Simulation summary

Crystal & Symmetry & Case & Method & Remark & Result & experiment \\
\hline
Ga$_2$Mg$_2$O$_5$ & R3m & - & SevenNet-l3i5 (machine-learned potential) & - & C44 47.45 GPa; Poisson's ratio (Voigt–Reuss–Hill average) 0.363; longitudinal acoustic velocity (polycrystalline average) 6.870 km s⁻¹; transverse elastic wave velocity in the polycrystal 3.188 km s⁻¹; Debye temperature derived from elastic moduli 476.6 K & - \\
Al$_5$As$_4$Sb & I$\bar{4}$m2 & - & PET-OMAD-S (machine-learned potential) & - & C44 44.72 GPa; Poisson's ratio (Voigt–Reuss–Hill average) 0.270; empirically estimated Vickers hardness 5.121 GPa; longitudinal acoustic velocity (polycrystalline average) 5.294 km s⁻¹; transverse elastic wave velocity in the polycrystal 2.971 km s⁻¹; Debye temperature derived from elastic moduli 341.0 K & - \\
cubic antiperovskite AuCa$_3$N & - & - & HSE06 & - & volume 23 Å³/atom & volume 22.42 Å³/atom (diffraction) \\
In3Al3NP5 & P3m1 & +1.5% uniaxial strain along [1-100] & GFN1-xTB (tight binding) & - & E(ε) − E(0) 1.236 meV per atom; σ (uniaxial, tension positive) 1.226 GPa & - \\
BrCaCl$_5$Mn & P1 & - & r²SCAN+rVV10 & - & theoretical density 2.769 g/cm^3; average nearest-neighbor distance ⟨d$_{NN}$⟩ 2.355 Å; lattice parameter along the a axis 6.108 Å; lattice parameter b 6.475 Å; unit-cell edge length c 6.560 Å; avg. NN distance (Cl) 2.286 Å & - \\
AlN & - & +1.5% shear strain between [0001] and [1-100] & PBEsol & without LO-TO splitting & highest optical phonon frequency at Γ 715 cm⁻¹ & AlN (F-43m): highest zone-centre phonon 646 cm⁻¹ (film, infrared spectroscopic ellipsometry) \\
Ge$_4$TaV$_4$Zr$_3$ & I4mm & - & r²SCAN+D3(BJ)-ATM & - & near-Fermi-level density of states (DOS, window half-width ≈ 0.4 eV) 0.440 states/eV per atom & - \\
Ga4AlAs3Sb2 & R3m & - & HSE06 & - & volume 25 Å³/atom & - \\
PbTe & P6$_3$/mmc & +0.8% uniaxial strain along [11-20] & SevenNet-l3i5 (machine-learned potential) & - & E(ε) − E(0) 0.237 meV per atom; σ (uniaxial, tension positive) 0.269 GPa & - \\
W3Ti & Pmm2 & on the lattice of W3Mo & GAM & doubtful & near-Fermi-level density of states (DOS, window half-width ≈ 0.2 eV) 0.911 states/eV per atom & - \\
Ba$_5$O$_8$SrZr & Immm & - & SevenNet-0 (machine-learned potential) & - & bulk elastic modulus 71 GPa & - \\
CdCu$_2$S$_2$Se$_2$Sn & Fmm2 & - & MS-PBEl & doubtful: the gap is so narrow that the bands may be crossed or inverted & calculated E$_g$^dir 0.130 eV & - \\
wurtzite TeZn & P6$_3$mc & - & HSE06 & - & calculated E$_g$ 2.3 eV & TeZn (P63mc): band gap 2.3 eV (nanostructure, micro-photoluminescence of single nanowires at room temperature) \\
Ge3C & P63mc & - & HSE06 & - & volume 17 Å³/atom & - \\
Cd$_3$La$_2$Y & P$\bar{3}$m1 & - & PBEsol & - & near-Fermi-level density of states (DOS, window half-width ≈ 0.4 eV) 1.058 states/eV per atom; energy relative to the composition-weighted average of LaCd and YCd in their Pm$\bar{3}$m forms 17.66 meV per atom & - \\
CdCl$_6$CsTl & P312 & +1.5% biaxial strain in the (0001) plane, other dimensions held & rev-vdW-DF2 & - & E(ε) − E(0) 2.386 meV per atom; mean in-plane stress (negative in compression) 0.682 GPa & - \\
CInNbTa & P$\bar{3}$m1 & - & MS-PBEl & - & near-Fermi-level density of states (DOS, window half-width ≈ 0.2 eV) 0.411 states/eV per atom & - \\
Ga$_7$InS$_2$Se$_6$ & P3m1 & - & PET-OMAD-S+D3(BJ) (machine-learned potential) & - & shear modulus (VRH average) 23.73 GPa; Hill Young's modulus E$_H$ 59.42 GPa; C11 96.27 GPa; C12 30.43 GPa; C13 15.18 GPa; C33 59.73 GPa & - \\
KTlPdClBr3 & Pm & - & PBEsol & doubtful & static ε$_r$ 9 & - \\
kotulskite (PdTe) & P6$_3$/mmc & +1.2% uniaxial strain along [1-100] & PBEsol & - & near-Fermi-level density of states (DOS, window half-width ≈ 0.2 eV) 0.509 states/eV per atom; ⟨v$_F$⟩ 5.860 10⁵ m/s; E(ε) − E(0) 0.600 meV per atom; σ (uniaxial, tension positive) 0.777 GPa & - \\
HfInTe$_2$ & R$\bar{3}$m & - & OFR2 & doubtful: it includes the strain energy of another functional's geometry & formation enthalpy -0.5 eV/atom & - \\
AsCrOSi & P4/nmm & - & PBEsol+SOC & - & net magnetic moment μ 0.0 μ_B/atom & - \\
TiAl3-type Pd3In & I4/mmm & at 2.5 GPa & SCAN & - & volume 16 Å³/atom & - \\
Se$_2$Sn & Fd$\bar{3}$m & - & rev-vdW-DF2 & - & volume 27 Å³/atom & Se2Sn (P-3m1): volume 25.73 Å³/atom (diffraction) \\